DFT results

monoclinic calcium gallium nitride Ca₃Ga₂N₄ [C2/c, monoclinic] by HSE06 -> computed min. direct gap 3.18 eV, computed electronic band gap Eg with SOC included 3.18 eV
orthorhombic TlAsO₂ [Pbcm, orthorhombic] by HSE06 -> computed min. direct gap 3.22 eV
B-Nb₂O₅ by r²SCAN -> computed min. direct gap 3.19 eV; vs expt.: Nb2O5 (orthorhombic, Pbam): band gap = 3.5 eV
Bi3SbSe6 [R-3m] by HSE06 -> computed min. direct gap 0.61 eV
AuSbTe [C2/c] by r2SCAN+rVV10 -> computed min. direct gap 0.52 eV, computed electronic band gap Eg with SOC included 0.19 eV
tetragonal rubidium lithium selenide RbLiSe [P4/nmm, tetragonal] by HSE06 -> computed min. direct gap 3.45 eV
tetragonal KAg₂SbS₄ [I4̄2m, tetragonal] by HSE06 -> computed min. direct gap 2.07 eV
monoclinic HoInGe₂O₇ [C2, monoclinic] by HSE06 (remark: 4f levels left out) -> computed min. direct gap 4.74 eV, computed electronic band gap Eg with SOC included 4.74 eV
monoclinic gallium aluminum oxide Ga₂Al₄O₉ [C2/m, monoclinic] by HSE06 -> computed min. direct gap 5.65 eV, mass per unit volume 4.48 g cm⁻³, decomposition energy (negative if stable) 9 meV/atom
monoclinic lithium magnesium chloride Li₂Mg₃Cl₈ [C2/m, monoclinic] by HSE06 -> computed min. direct gap 6.94 eV
rhombohedral bismuth tungsten oxide Bi₆WO₁₂ [R3̄, rhombohedral] by HSE06 -> computed min. direct gap 3.61 eV, computed electronic band gap Eg with SOC included 2.76 eV
rhombohedral K₂GeTeO₆ [R3, rhombohedral] by HSE06 -> computed min. direct gap 5.03 eV, computed electronic band gap Eg with SOC included 4.87 eV, mass per unit volume 4.35 g cm⁻³, decomposition energy (negative if stable) 7 meV/atom
orthorhombic silver zinc gallium telluride AgZnGaTe₃ [C222₁, orthorhombic] by HSE06 -> computed min. direct gap 1.46 eV
orthorhombic rubidium hafnium selenide Rb₂HfSe₃ [Cmcm, orthorhombic] by HSE06 -> computed min. direct gap 2.29 eV, computed electronic band gap Eg with SOC included 2.26 eV
rhombohedral Bi2Se3 [R-3m] by HSE06 -> computed min. direct gap 0.82 eV, computed electronic band gap Eg with SOC included 0.09 eV; vs expt.: band gap = 0.16 eV (layered, ambient-pressure phase, optical), band gap = 0.22 eV (rhombohedral tetradymite, 10 K, luminescence)
orthorhombic sodium telluride NaTe [Pbcn, orthorhombic] by HSE06 -> computed min. direct gap 1.05 eV
SrZrTeO6 [P312] by HSE06 -> computed min. direct gap 4.62 eV
delafossite YCuO₂ [R3̄m, rhombohedral] by HSE06 -> computed min. direct gap 4.02 eV, computed electronic band gap Eg with SOC included 3.90 eV; vs expt.: YCuO2 (phase not stated): optical gap = 3.5 eV
CdBeSe2 [I-42d] by HSE06 -> computed min. direct gap 2.81 eV
hexagonal BaGeTeO₆ [P6̄c2, hexagonal] by HSE06 -> computed min. direct gap 5.26 eV
monoclinic OsSbTe [P2₁/c, monoclinic] by HSE06 -> computed min. direct gap 1.97 eV, computed electronic band gap Eg with SOC included 1.50 eV
rhombohedral calcium magnesium titanium oxide CaMgTi₂O₆ [R3, rhombohedral] by r2SCAN+U -> computed min. direct gap 4.11 eV
PbV4O9 [P4/n] by r2SCAN+U -> computed min. direct gap 2.31 eV
rhombohedral barium hafnium oxide Ba₂Hf₇O₁₆ [R3̄, rhombohedral] by HSE06 -> computed min. direct gap 5.93 eV, computed electronic band gap Eg with SOC included 5.71 eV